Formula	Symmetry	System	observed	Theory	Remark	Result
ScCoSiC	Pmc2_1	-	-	DFT-LDA	-	density of states within about 0.4 eV of the Fermi energy 0.581 states/eV per atom
Pd7Si	Fm-3m	-	-	r2SCAN meta-GGA	-	V/N 15 A^3/atom
C14H12N2O4	P-1	+0.8% biaxial strain in the (001) plane	-	HSE06+D3	-	calculated band gap Eg 4.2 eV
PdPtFeTe6	P312	-	-	MACE-MPA-0 (machine-learned potential)	without LO-TO splitting	maximum zone-center phonon frequency (no LO-TO splitting) 181 cm-1
IrAlO4	I4_1md	-	-	vdW-DF	-	calculated band gap Eg 0.0 eV
C10H12As2O4	P-1	-	-	r²SCAN+D3(BJ)-ATM	-	V/N 11 A^3/atom
PbV2O6	P-31m	-	PbV2O6 (Pnma): band gap 2.6 eV	r2SCAN meta-GGA	-	calculated min. direct gap 0.772 eV
FePdB2	Imma	-	-	DFT-LDA	-	net magnetic moment μ 0.2 μ_B/atom
Mg2BeCd2HgTe6	Pm	-	-	PBE0	-	calculated min. direct gap 2.572 eV
In4Cd3	R-3m	at 4.5 GPa	-	DFT-LDA	-	V/N 22 A^3/atom
Co5PtNi2	I4/mmm	-	-	PET-OMat-S (machine-learned potential)	without LO-TO splitting	maximum zone-center phonon frequency (no LO-TO splitting) 243 cm-1
CsRhS2	R3m	-	-	optB88-vdW	-	me* 0.54 mₑ
Ta4ReTe10	Cm	-	-	r²SCAN-L	doubtful: it includes the strain energy of another functional's geometry	formation energy per atom -0.3 eV/atom
Zr2Ta3Cr	R-3m	-	-	PET-OMat-S (machine-learned potential)	-	C44 38.66 GPa; Poisson's ratio (Voigt–Reuss–Hill average) 0.362; longitudinal sound speed in the polycrystalline material 4.258 km/s; transverse acoustic velocity vT in polycrystalline form 1.982 km/s; Debye characteristic temperature from elastic data 248.6 K
CTe2	Cmce	-	-	HSEsol	-	calculated min. direct gap 1.221 eV
LaPtSbO6	P312	-	-	HSE06 hybrid DFT	doubtful: it includes the strain energy of another functional's geometry	formation energy per atom -1.9 eV/atom
Ca2Co2SiN	Immm	-1.5% biaxial strain in the (010) plane	-	DFT (PBEsol)	-	calculated band gap Eg 0.0 eV
Au8Ba2Bi3Sb	Pm	-	-	DFT (PBEsol)	-	density ρ 12.63 g/cm3; average nearest-neighbor distance ⟨dNN⟩ 2.919 Å; unit cell dimension a 8.392 Å; unit-cell parameter b 4.854 Å; unit cell dimension c 9.253 Å; ∠(a, c) of the conventional cell 115.0 deg
Fe6CGe2	P-62m	-	-	DFT-LDA	doubtful: it includes the strain energy of another functional's geometry	formation energy per atom -0.1 eV/atom
AgSnBi2Te4	P2/m	-	-	r2SCAN meta-GGA	-	minimum first-shell distance around Bi 3.157 Å; first-shell Bi bond distance (max.) 3.223 Å
Ir5CoAl4	P4/mmm	-	-	SOGGA11	-	density of states within about 0.2 eV of the Fermi energy 0.490 states/eV per atom; spin polarisation in the vicinity of the Fermi level -56.77 %; largest local spin magnetic moment μ_spin 2.063 μB
lithium niobate-type MgTiO3	-	+2% biaxial strain in the (0001) plane, other dimensions held	-	DFT (PBEsol)	doubtful	me* 1.95 mₑ
Ag4ZnCdO8	F-43m	on the lattice of Cu4ZnCdO8	-	DFT (PBEsol)	doubtful: the cells may be in different spin or electronic states, so their differences needn't come from the stated change	density of states within about 0.4 eV of the Fermi energy 0.887 states/eV per atom
InAs	P-6m2	-	-	TPSS	doubtful	average vF 9.451 10⁵ m/s